First-principles data

Si5Sn (P3m1) | MACE-MPA-0 (machine-learned potential) (remark: without LO-TO splitting) | top zone-centre optical mode 418 cm^-1
GaN2Sc (R-3m), on the lattice of ScAlN2 | PET-OMat-S (machine-learned potential) (remark: without LO-TO splitting) | top zone-centre optical mode 667 cm^-1
Co2NbTi (P4/mmm) | GGA-PBE (remark: without LO-TO splitting) | top zone-centre optical mode 281 cm^-1
GeHfN2 (P4/mmm) | GGA-PBEsol (remark: without LO-TO splitting) | top zone-centre optical mode 451 cm^-1
F2PbS2Zr (P4mm) | SevenNet-0 (machine-learned potential) (remark: without LO-TO splitting) | top zone-centre optical mode 344 cm^-1
ceria (cerium(IV) oxide) | GGA-PBE (remark: without LO-TO splitting) | top zone-centre optical mode 417 cm^-1; vs experiment: highest zone-centre phonon = 464 cm⁻¹ (cubic fluorite, ceramic, 300 K, Raman scattering)
rhombohedral potassium niobium oxide, -2.4% uniaxial strain along [11-20] | optB88-vdW (remark: without LO-TO splitting) | top zone-centre optical mode 593 cm^-1; vs experiment: unstrained KNbO3 (R3m): highest zone-centre phonon = 600 cm⁻¹ (A1(TO) frequency)
Mg2S3Sn (P-3m1) | PET-OMat-S (machine-learned potential) (remark: without LO-TO splitting) | top zone-centre optical mode 338 cm^-1